Calculated properties

Formula, Space group, Case, Method, Volume [Å³/atom], lab value
caesium azide, #123, -, DFT (PBEsol), 22.0, -
LaTaSi3, P63/mmc, -, PET-OMAD-S (machine-learned potential), 18.8, -
HfTaS2Se2, #10, -, rVV10, 22.7, -
V2IrC, #160, -0.5% axial strain in the [11-20] direction, r2SCAN meta-GGA, 11.4, -
V2CuSi, #123, -, revTPSS, 12.3, -
cubic SrTiO3, Pm-3m, -, AFQMC, 11.8, volume 11.91 Å³/atom (diffraction)
Ba2Zn3Ag, #166, -, rev-vdW-DF2, 26.0, -
cesium bisulfide, #160, -, DFT (PBEsol), 29.6, -